DFT results

With r²SCAN, we obtain for iron nickel silicide (Fe$_7$Ni$_8$Si$_8$) (F-43m, #216) a maximum atomic magnetic moment μ$_{max}$ of 3.08 μ_B, a J$_s$ of 0.89 T, a Fermi-level spin polarization magnitude of 100 % and an energetic preference for ferromagnetism over the lowest-lying alternative ordering of 56 meV per magnetic atom.
Calculations on the (103) surface of La3RhC4 (Immm) with r2SCAN+rVV10 yield a surface energy σ of 1.0 J m-2.
Calculations on Tm3GaO6 (Cmc21) with HSE (remark: 4f levels left out) yield a calculated min. direct gap of 5.44 eV and a calculated SOC-corrected band gap of 5.31 eV.
Calculations on Si$_2$O$_3$Cl$_2$ (R-3, #148) (start: r²SCAN) with G₀W₀@r2SCAN yield a G0W0-corrected r2SCAN minimum direct band gap of 9.64 eV and a smallest vertical gap minus band gap by single-shot GW on r2SCAN orbitals of 0.12 eV.
With r²SCAN, we obtain for Ga$_{23}$Ge$_2$As$_{23}$ (P3m1, #156) a compression modulus of 71 GPa.
Calculations on the La-Cu-Ga compound La$_2$CuGa$_3$ (P6/mmm, #191) with r²SCAN yield a magnetic moment per atom of 0.0 μB per atom.
Calculations on TaNi2Ir (I4/mmm) with r²SCAN yield an average volume per atom of 13 Å³/atom.
With r²SCAN, we obtain for ReB2-type manganese diboride (P6$_3$/mmc, #194) a volumetric mass density of 5.51 g/cm3, a crystal binding energy relative to isolated atoms of 5.41 eV per atom and an electronic density of states at the Fermi level N(E$_F$) of 0.23 per eV per atom. Experiment gives MnB2 (hexagonal, P6/mmm) a density of 5.3 g/cm³ (298 K).
Calculations on the (010) surface of Y-Pd-Ag-Hg compound YPd$_4$AgHg (Cmmm, #65) with RPBE yield a DFT-RPBE adsorption energy E$_{ads}$ of O of 2.37 eV.
Calculations on PbLa$_{31}$O$_{32}$Se$_8$S$_{16}$ (Pmm2, #25) with r²SCAN yield a ΔE$_f$ of -3.1 eV per atom.
Calculations on Ag2HgSnTe4 (I-4) with r2SCAN+rVV10 yield a ΔE$_f$ of -0.1 eV per atom.
With r²SCAN, we obtain for nitinol (Imma, #74) a volumetric mass density of 6.46 g/cm3, a crystal binding energy relative to isolated atoms of 4.98 eV per atom and an electronic density of states at the Fermi level N(E$_F$) of 0.911 per eV per atom. As measured, TiNi (phase not stated) has a density of 6.45 g/cm³ (55-Nitinol, near-equiatomic).
Calculations on zirconium molybdenum carbide (ZrMoC$_2$) (P6$_3$/mmc, #194) with r²SCAN yield an average volume per atom of 11 Å³/atom.
Calculations on rock-salt sodium hydride with r2SCAN+rVV10 yield an average volume per atom of 13 Å³/atom. Experiment gives NaH (Fm-3m) a volume of 14.53 Å³/atom (diffraction).
With r²SCAN, we obtain for the (11-29) surface of Zr3WRe5 (R-3m) a surface energy σ of 3.0 J m-2.
With r2SCAN+rVV10, we obtain for HfSb$_5$Se$_{12}$ (P-1, #2) a calculated band gap of 0.8 eV.
Calculations on LiCu3Ti2O6 (C2/m) with HSE yield a magnetic moment per atom of 0.0 μB per atom.
With r²SCAN, we obtain for Ti2GeO6 (I4/m) a compression modulus of 166 GPa.
With r2SCAN+rVV10, we obtain for lithium tantalum sulfide (LiTa$_2$S$_4$) (P-3m1, #164) (spin-unpolarized) a ΔE$_f$ of -1.4 eV per atom.
Calculations on OsSeS (P2$_1$3, #198) with HSE yield a ΔE$_f$ of -0.4 eV per atom.
With a search for surface states (r2SCAN+rVV10), we obtain for In$_6$As$_2$Se$_5$S (Pmm2, #25) (face: (1 2 0)) a calculated surface bandgap E$_g$ of 0.30 eV.
With HSE, we obtain for monazite-type terbium phosphate (remark: 4f levels left out) a calculated min. direct gap of 7.84 eV.
With r²SCAN, we obtain for C15 CaNi2 (Fd-3m) (remark: the magnetic order is undecided) a maximum atomic magnetic moment μ$_{max}$ of 0.25 μ_B, a J$_s$ of 0.10 T, a Fermi-level spin polarization magnitude of 16 % and an energetic preference for ferromagnetism over the lowest-lying alternative ordering of 3 meV per magnetic atom.
With r²SCAN, we obtain for the (11-23) surface of Ti3Fe5Ge2 (R-3m) (no spin) (remark: may be polar) a surface energy σ of 3.0 J m-2.